crystal  symmetry  system  theory  remark  result  lab value
TaMoN$_{2}$  P3m1  -  GGA-PBEsol  -  density of states within about 0.2 eV of the Fermi level 0.592 states/eV per atom  -
B2 WMo  Pm$\bar{3}$m  under biaxial strain of +1.5% in the (001) plane, other dimensions fixed  EAM (force field)  -  lowest optical phonon at the zone centre (negative if imaginary) 181.3 cm⁻¹  -
Si2CSn  Pmm2  at 5 GPa  GGA-PBE  -  volume 17.0 Å³ per atom  -
AuAl$_{5}$S$_{8}$  F$\bar{4}$3m  -  PET-OMat-S+D3(BJ) (machine-learned potential)  -  lowest optical phonon at the zone centre (negative if imaginary) -81.16 cm⁻¹  -
PtNi$_{3}$Al$_{4}$  P4/mmm  (100)-plane biaxial strain: -1%  GGA-PBE  -  density of states within about 0.2 eV of the Fermi level 0.391 states/eV per atom; energy relative to the unstrained cell 1.127 meV/atom; mean in-plane stress, positive in tension -1.345 GPa  -
tetrataenite (NiFe)  -  5 GPa  GGA-PBEsol  -  density of states within about 0.2 eV of the Fermi level 0.618 states/eV per atom; mean Fermi velocity 4.805 10⁵ m/s; spin polarisation near the Fermi level -45.50 %; largest spin moment on one atom 2.636 μB  NiFe (alloy, Fm-3m) at ambient pressure: ordered moment 2.6 μB (for Fe, neutron diffuse scattering)
Mo$_{4}$SSe$_{6}$Te  Pm  [010] axis strained uniaxially by +1.5%  GFN1-xTB (tight binding)  doubtful: it relaxed to a cell whose proportions differ from the given one's by over 8%  energy relative to the unstrained cell 1.632 meV/atom; uniaxial stress, positive in tension 1.717 GPa  -
MgCdZn$_{2}$Te$_{4}$  Cm  (001)-plane biaxial strain: +1.5%  HSE06@PBE  -  computed band gap 1.90 eV  -
LaMn$_{4}$Ga$_{8}$  I4/mmm  -  GGA-PBEsol  -  density of states within about 0.4 eV of the Fermi level 0.604 states/eV per atom; spin polarisation near the Fermi level -15.66 %; largest spin moment on one atom 2.218 μB  -
W$_{3}$TaS$_{7}$Se  P3m1  -  r2SCAN+rVV10  -  density of states within about 0.4 eV of the Fermi level 0.172 states/eV per atom  -
Ga$_{3}$AlP$_{3}$As  Cm  -  r²SCAN  -  computed smallest direct gap 1.765 eV  -
GaAlP$_{2}$  P3m1  [0001] axis strained uniaxially by -1.5%  LDA  -  volume 19.7 Å³ per atom  -
GeSiCSn  P3m1  (0001)-plane biaxial strain: +2.4%  r²SCAN  -  volume 19.3 Å³ per atom  -
wurtzite SiGe  P6$_{3}$mc  [11$\bar{2}$0] axis strained uniaxially by -1.5%  vdW-DF-C09  -  volume 21.6 Å³ per atom  -
Os$_{2}$CdZn$_{4}$Ga  R$\bar{3}$m  -  PET-OMAD-S (machine-learned potential)  -  volume 14.3 Å³ per atom  -
C15 ZrZn$_{2}$  Fd$\bar{3}$m  -  GGA-PBEsol  -  Poisson's ratio (Hill average) 0.285; longitudinal speed of sound in a polycrystal 5.069 km/s; transverse speed of sound in a polycrystal 2.777 km/s; elastic Debye temperature 365.3 K  Debye temperature 327 K (cubic Laves, MgCu2 type, calorimetric, low-temperature heat capacity)